DFT results

* InBiS4 (P2/c): r²SCAN average volume per atom 24.8 Å^3/atom
* Mo6SnPt intermetallic (Pm-3, No. 200): PET-OMAD-S (machine-learned potential) average volume per atom 15.7 Å^3/atom
* B2Cl3I3 (P-6, No. 174), at 1.5 GPa: rVV10 average volume per atom 29.6 Å^3/atom
* RhIr3 (Cmmm): r2SCAN+SOC average volume per atom 14.1 Å^3/atom
* titanium silver fluoride TiAgF6 (P-1, No. 2): SevenNet-l3i5 (machine-learned potential) average volume per atom 15.7 Å^3/atom [experimental value: volume 14.10 Å³/atom (diffraction)]
* gallium indium arsenide Ga4InAs5 (I-4m2, No. 119): HSE06 lowest Γ-point phonon frequency excluding acoustic modes (imaginary reported as negative) 53.40 1/cm
* GaPSSe3 (P1, No. 1), +1% biaxial strain in the (001) plane: r²SCAN energy difference ΔE with respect to the unstrained lattice 0.320 meV/atom, average in-plane stress (tensile positive) 0.196 GPa
* RuPdNi2 (P4/mmm): LDA density of electronic states g(E) within roughly 0.2 eV on either side of the Fermi level 1.647 states/eV per atom, avg. Fermi velocity v_F 2.700 10⁵ m/s
* PtAg3 intermetallic (Pm-3m, No. 221): r2SCAN+SOC (remark: doubtful) density of electronic states g(E) within roughly 0.2 eV on either side of the Fermi level 0.279 states/eV per atom
* MoCo2 intermetallic (Cmcm, No. 63), at 20 GPa: HISS+SOC density of electronic states g(E) within roughly 0.2 eV on either side of the Fermi level 0.520 states/eV per atom
* PdAl intermetallic (P213, No. 198): HSE06 theoretical bandgap energy 0.00 eV
* Ta4Al3GaB4 (Cm): GGA-PBEsol (remark: doubtful: it relaxed to a cell whose proportions differ from the given one's by over 8%) longitudinal sound speed in the polycrystalline material 6.030 km s⁻¹, speed of sound (shear waves, polycrystal) 3.537 km s⁻¹, Debye temperature Θ_D from the average sound velocity 505.0 K
* ZrPdIn2 intermetallic (P4/mmm, No. 123): r2SCAN+SOC enthalpy of formation -0.52 eV atom⁻¹
* yttrium iron gallium carbide YFe2Ga2C (P4/mmm, No. 123), -1.5% biaxial strain in the (001) plane: WC density of electronic states g(E) within roughly 0.2 eV on either side of the Fermi level 0.573 states/eV per atom
* cadmium mercury zinc telluride CdHgZn2Te4 (P-42m, No. 111): HSE06 calculated density 6.180 g/cc, mean nearest-neighbour distance 2.717 Å, unit cell dimension a 6.335 Å, c 6.388 Å, avg. NN distance at the Te site (4 neighbors) 2.753 Å
* cesium rubidium magnesium iodide CsRb2MgI5 (Immm, No. 71): GGA-PBEsol enthalpy of formation -1.53 eV atom⁻¹
* Ta2Pt2In intermetallic (I4/mmm, No. 139): GGA-PBEsol average volume per atom 17.5 Å^3/atom
* yttrium gold phosphide YAuP2 (I-4m2, No. 119): GGA-PBEsol (remark: without LO-TO splitting) highest optical phonon frequency at Γ 470 1/cm
* HfTiSi2O8 (C222, No. 21), -0.75% uniaxial strain along [010]: GGA-PBEsol (remark: without LO-TO splitting) highest optical phonon frequency at Γ 890 1/cm
* NbCoGa2 intermetallic (P4/mmm, No. 123): PET-OMat-S (machine-learned potential) enthalpy of formation -0.26 eV atom⁻¹
* vanadium chloride VCl3 (R-3c, No. 167): LDA density of electronic states g(E) within roughly 0.4 eV on either side of the Fermi level 0.565 states/eV per atom, spin polarization ratio near the Fermi energy 99.67 %, maximum site-projected spin moment 2.141 μB
* Mg4TiAg intermetallic (P4/mmm, No. 123): TM enthalpy of formation 0.02 eV atom⁻¹
* NbWSiC3 (P3m1), +1.6% biaxial strain in the (10-10) plane: PET-OMat-S (machine-learned potential) energy difference ΔE with respect to the unstrained lattice 6.795 meV/atom, average in-plane stress (tensile positive) 5.654 GPa
* magnesium cadmium zinc oxide MgCd2Zn3O6 (R3, No. 146): r²SCAN (remark: without LO-TO splitting) highest optical phonon frequency at Γ 578 1/cm